{"formula": "VRhZn", "sg": "P4/nmm", "case": "-3% biaxial strain in the (001) plane", "xc": "PET-OMAD-S (machine-learned potential)", "remark": "without LO-TO splitting", "ω_max(Γ) [cm^-1]": 330}
{"formula": "SnGePb", "sg": "P3m1", "xc": "r2SCAN", "remark": "without LO-TO splitting", "ω_max(Γ) [cm^-1]": 213}
{"formula": "Nb3AlC", "sg": "Pm-3m", "xc": "PBEsol", "remark": "without LO-TO splitting", "ω_max(Γ) [cm^-1]": 693}
{"formula": "ZrCuPdAu", "sg": "Pmmm", "xc": "MACE-MPA-0 (machine-learned potential)", "remark": "doubtful: it relaxed to a cell whose proportions differ from the given one's by over 8%; without LO-TO splitting", "ω_max(Γ) [cm^-1]": 163}
{"formula": "SrCd5", "sg": "P6/mmm", "xc": "LDA", "remark": "without LO-TO splitting", "ω_max(Γ) [cm^-1]": 161}
{"formula": "K2CoF2Br2", "sg": "C2/m", "xc": "MACE-MPA-0 (machine-learned potential)", "remark": "without LO-TO splitting", "ω_max(Γ) [cm^-1]": 440}
{"formula": "TiV3Mo2C3", "sg": "P3m1", "xc": "MACE-MPA-0 (machine-learned potential)", "remark": "without LO-TO splitting", "ω_max(Γ) [cm^-1]": 595}
{"formula": "HfSiO4", "sg": "I41/amd", "xc": "r2SCAN+D3(BJ)", "remark": "without LO-TO splitting", "ω_max(Γ) [cm^-1]": 1034, "expt.": "highest zone-centre phonon 1018 cm⁻¹ (Raman spectroscopy)"}
{"formula": "Hf2Ru6C", "sg": "Fm-3m", "xc": "MACE-MPA-0 (machine-learned potential)", "remark": "without LO-TO splitting", "ω_max(Γ) [cm^-1]": 534}
{"formula": "K2NiF4-type Rb2ZnF4", "xc": "WC", "remark": "without LO-TO splitting", "ω_max(Γ) [cm^-1]": 367}
{"formula": "YPdSn", "sg": "P-62m", "xc": "PBEsol", "remark": "without LO-TO splitting", "ω_max(Γ) [cm^-1]": 189}
{"formula": "Ti2Co3NiAl6", "sg": "I4mm", "case": "under 6 GPa pressure", "xc": "PET-OMAD-S (machine-learned potential)", "remark": "without LO-TO splitting", "ω_max(Γ) [cm^-1]": 409}
{"formula": "SbAsO4", "sg": "I41md", "case": "cell parameters taken from RuAsO4", "xc": "r2SCAN", "remark": "without LO-TO splitting", "ω_max(Γ) [cm^-1]": 979}
{"formula": "ScCu2GaO4", "sg": "P-3m1", "xc": "PET-OMat-S+D3(BJ) (machine-learned potential)", "remark": "without LO-TO splitting", "ω_max(Γ) [cm^-1]": 738}
{"formula": "NbTi2AlB", "sg": "P4/mmm", "xc": "r2SCAN", "remark": "without LO-TO splitting", "ω_max(Γ) [cm^-1]": 728}
{"formula": "ScAgNiSn", "sg": "F-43m", "xc": "PET-OMat-S (machine-learned potential)", "remark": "without LO-TO splitting", "ω_max(Γ) [cm^-1]": 207}